strontium lanthanum scandium oxide (SrLaScO₄) (I4mm, #107) / r²SCAN shifted to the HSE06 gap / refractive index at long wavelengths: 1.99 / electronic permittivity: 3.96 / refractive index at 589 nm: 2.03 / birefringence at long wavelengths: 0.035 / birefringence at 589 nm: 0.035 / Abbe number: 37
potassium copper thorium selenide (K₂Cu₂ThSe₄) (C2/m, #12) / r²SCAN+rVV10 shifted to the HSE06 gap / refractive index at long wavelengths: 2.47 / electronic permittivity: 6.11 / refractive index at 589 nm: 2.73 / birefringence at long wavelengths: 0.211 / birefringence at 589 nm: 0.319 / onset of direct absorption at 1 per μm: 2.19 eV
cesium tetrathioarsenate (I4̄3m, #217) / r²SCAN+rVV10 shifted to the HSE06 gap / refractive index at long wavelengths: 1.93 / electronic permittivity: 3.72 / refractive index at 589 nm: 1.99 / Abbe number: 19 / onset of direct absorption at 1 per μm: 3.76 eV / calculated onset above band gap: 0.32 eV
Rb2ReI4Br2 (C2/m) / r²SCAN+rVV10 shifted to the HSE06 gap / refractive index at long wavelengths: 2.16 / electronic permittivity: 4.65 / refractive index at 589 nm: 2.38 / birefringence at long wavelengths: 0.123 / birefringence at 589 nm: 0.220 / onset of direct absorption at 1 per μm: 2.52 eV
yttrium bismuth vanadium oxide (YBi₃V₄O₁₆) (C222, #21) / r²SCAN shifted to the HSE06 gap / refractive index at long wavelengths: 2.23 / electronic permittivity: 4.96 / refractive index at 589 nm: 2.31 / birefringence at long wavelengths: 0.224 / birefringence at 589 nm: 0.259 / Abbe number: 19
C₁₀H₄S₄ (C222₁, #20) / r²SCAN+rVV10 shifted to the HSE06 gap / refractive index at long wavelengths: 2.04 / electronic permittivity: 4.17 / refractive index at 589 nm: 2.13 / birefringence at long wavelengths: 0.220 / birefringence at 589 nm: 0.246 / Abbe number: 16
Fr₃GeS₃ (C2/m, #12) / r²SCAN+rVV10 shifted to the HSE06 gap / refractive index at long wavelengths: 2.05 / electronic permittivity: 4.19 / refractive index at 589 nm: 2.15 / birefringence at long wavelengths: 0.016 / birefringence at 589 nm: 0.059 / Abbe number: 12
strontium yttrium palladium oxide (SrY₂PdO₅) (P4/mbm, #127) / r²SCAN shifted to the HSE06 gap / refractive index at long wavelengths: 2.10 / electronic permittivity: 4.40 / refractive index at 589 nm: 2.15 / birefringence at long wavelengths: 0.070 / birefringence at 589 nm: 0.082 / Abbe number: 31
CoK₂O₄Si (Pca2₁, #29) / r²SCAN+U shifted to the HSE06 gap / refractive index at long wavelengths: 1.66 / electronic permittivity: 2.75 / refractive index at 589 nm: 1.68 / birefringence at long wavelengths: 0.003 / birefringence at 589 nm: 0.003 / Abbe number: 46
rubidium lanthanum oxide (Rb₅LaO₄) (Pmmn, #59) / r²SCAN+rVV10 shifted to the HSE06 gap / refractive index at long wavelengths: 1.72 / electronic permittivity: 2.95 / refractive index at 589 nm: 1.76 / birefringence at long wavelengths: 0.021 / birefringence at 589 nm: 0.024 / Abbe number: 23
actinium bismuth iridium oxide (Ac₂BiIrO₈) (P1̄, #2) / r²SCAN shifted to the HSE06 gap / refractive index at long wavelengths: 2.26 / electronic permittivity: 5.10 / refractive index at 589 nm: 2.47 / birefringence at long wavelengths: 0.372 / birefringence at 589 nm: 0.517 / onset of direct absorption at 1 per μm: 2.25 eV
Ba₆SeTe₅ (C2/m, #12) / r²SCAN+rVV10 shifted to the HSE06 gap / refractive index at long wavelengths: 2.31 / electronic permittivity: 5.33 / refractive index at 589 nm: 2.51 / birefringence at long wavelengths: 0.001 / birefringence at 589 nm: 0.002 / onset of direct absorption at 1 per μm: 2.70 eV
strontium mercury chloride (SrHgCl₆) (P1̄, #2) / r²SCAN+rVV10 shifted to the HSE06 gap / refractive index at long wavelengths: 2.00 / electronic permittivity: 3.99 / refractive index at 589 nm: 2.13 / birefringence at long wavelengths: 0.740 / birefringence at 589 nm: 0.996 / onset of direct absorption at 1 per μm: 3.24 eV
C₇H₁₅B₁₀N (P1̄, #2) / r²SCAN+rVV10 shifted to the HSE06 gap / refractive index at long wavelengths: 1.79 / electronic permittivity: 3.20 / refractive index at 589 nm: 1.82 / birefringence at long wavelengths: 0.177 / birefringence at 589 nm: 0.196 / Abbe number: 38
In₃O₈P₂ (I4̄3d, #220) / r²SCAN shifted to the HSE06 gap / refractive index at long wavelengths: 1.90 / electronic permittivity: 3.60 / refractive index at 589 nm: 1.95 / Abbe number: 25 / onset of direct absorption at 1 per μm: 4.48 eV / calculated onset above band gap: 0.00 eV
DyCu2InO4 (P-3m1) / r²SCAN shifted to the HSE06 gap / refractive index at long wavelengths: 2.06 / electronic permittivity: 4.23 / refractive index at 589 nm: 2.13 / birefringence at long wavelengths: 0.143 / birefringence at 589 nm: 0.180 / onset of direct absorption at 1 per μm: 3.08 eV
CsRhTeO6 (P312) / r²SCAN shifted to the HSE06 gap / refractive index at long wavelengths: 2.13 / electronic permittivity: 4.55 / refractive index at 589 nm: 2.09 / birefringence at long wavelengths: 0.269 / birefringence at 589 nm: 0.653 / onset of direct absorption at 1 per μm: 1.88 eV
C₂H₃N₃O₅SZn₂ (Pnma, #62) / r²SCAN+rVV10 shifted to the HSE06 gap / refractive index at long wavelengths: 1.67 / electronic permittivity: 2.80 / refractive index at 589 nm: 1.69 / birefringence at long wavelengths: 0.116 / birefringence at 589 nm: 0.123 / Abbe number: 60
Cl₂FHSr₂ (P4̄m2, #115) / r²SCAN shifted to the HSE06 gap / refractive index at long wavelengths: 1.74 / electronic permittivity: 3.04 / refractive index at 589 nm: 1.77 / birefringence at long wavelengths: 0.002 / birefringence at 589 nm: 0.001 / Abbe number: 45
F₂PoRa₂ (I4/mmm, #139) / r²SCAN+rVV10 shifted to the HSE06 gap / refractive index at long wavelengths: 2.19 / electronic permittivity: 4.78 / refractive index at 589 nm: 2.34 / birefringence at long wavelengths: 0.100 / birefringence at 589 nm: 0.170 / onset of direct absorption at 1 per μm: 2.65 eV
As₂SiSr (I4̄2d, #122) / r²SCAN+rVV10 shifted to the HSE06 gap / refractive index at long wavelengths: 3.08 / electronic permittivity: 9.46 / refractive index at 589 nm: 3.57 / birefringence at long wavelengths: 0.298 / birefringence at 589 nm: 0.286 / onset of direct absorption at 1 per μm: 2.16 eV
zinc titanium tungsten oxide (Zn₂TiWO₆) (R3, #146) / r²SCAN+U shifted to the HSE06 gap / refractive index at long wavelengths: 2.53 / electronic permittivity: 6.39 / refractive index at 589 nm: 2.17 / birefringence at long wavelengths: 0.040 / birefringence at 589 nm: 0.363 / onset of direct absorption at 1 per μm: 1.27 eV
SrSeS2 (C2/c) / r²SCAN+rVV10 shifted to the HSE06 gap / refractive index at long wavelengths: 2.36 / electronic permittivity: 5.55 / refractive index at 589 nm: 2.69 / birefringence at long wavelengths: 0.669 / birefringence at 589 nm: 0.923 / onset of direct absorption at 1 per μm: 1.78 eV
A-type Lu2O3 (P-3m1) / r²SCAN shifted to the HSE06 gap / refractive index at long wavelengths: 2.02 / electronic permittivity: 4.10 / refractive index at 589 nm: 2.06 / birefringence at long wavelengths: 0.042 / birefringence at 589 nm: 0.042 / Abbe number: 47; vs experiment: Lu2O3 (Ia-3): refractive index 1.91 (polycrystal, at 1060 nm, prism method), electronic permittivity 4
barium cadmium ruthenium oxide (Ba₃CdRuO₆) (R3̄c, #167) / r²SCAN shifted to the HSE06 gap / refractive index at long wavelengths: 2.22 / electronic permittivity: 4.91 / refractive index at 589 nm: 2.88 / birefringence at long wavelengths: 0.293 / birefringence at 589 nm: 1.367 / onset of direct absorption at 1 per μm: 1.90 eV
thallium actinium chloride (TlAcCl) (R3̄m, #166) / r²SCAN shifted to the HSE06 gap with spin–orbit coupling / refractive index at long wavelengths: 3.79 / electronic permittivity: 14.4 / refractive index at 589 nm: 3.96 / birefringence at long wavelengths: 0.682 / birefringence at 589 nm: 0.277 / onset of direct absorption at 1 per μm: 0.89 eV
La₃O₇Sb (Cmcm, #63) / r²SCAN shifted to the HSE06 gap / refractive index at long wavelengths: 1.97 / electronic permittivity: 3.88 / refractive index at 589 nm: 2.00 / birefringence at long wavelengths: 0.016 / birefringence at 589 nm: 0.018 / Abbe number: 40
samarium gadolinium vanadium oxide (SmGdV₂O₈) (I4̄m2, #119) / r²SCAN shifted to the HSE06 gap / refractive index at long wavelengths: 2.03 / electronic permittivity: 4.13 / refractive index at 589 nm: 2.08 / birefringence at long wavelengths: 0.163 / birefringence at 589 nm: 0.177 / Abbe number: 28
rubidium indium tin oxide (Rb₂In₂SnO₆) (C2/m, #12) / r²SCAN shifted to the HSE06 gap / refractive index at long wavelengths: 1.81 / electronic permittivity: 3.27 / refractive index at 589 nm: 1.84 / birefringence at long wavelengths: 0.075 / birefringence at 589 nm: 0.080 / Abbe number: 34
C13H14N2O2 (P-1) / r²SCAN+rVV10 shifted to the HSE06 gap / refractive index at long wavelengths: 1.83 / electronic permittivity: 3.35 / refractive index at 589 nm: 1.96 / birefringence at long wavelengths: 0.583 / birefringence at 589 nm: 0.829 / onset of direct absorption at 1 per μm: 2.60 eV
zinc indium oxide (Zn₂In₂O₅) (R3m, #160) / r²SCAN shifted to the HSE06 gap / refractive index at long wavelengths: 1.98 / electronic permittivity: 3.93 / refractive index at 589 nm: 2.08 / birefringence at long wavelengths: 0.029 / birefringence at 589 nm: 0.027 / onset of direct absorption at 1 per μm: 2.57 eV; vs experiment: Zn2In2O5 (phase not stated): refractive index 2.4 (film, approximate value)
K2PbSnTe4 (I-42m) / r²SCAN+rVV10 shifted to the HSE06 gap / refractive index at long wavelengths: 2.96 / electronic permittivity: 8.75 / refractive index at 589 nm: 3.61 / birefringence at long wavelengths: 0.496 / birefringence at 589 nm: 0.533 / onset of direct absorption at 1 per μm: 1.89 eV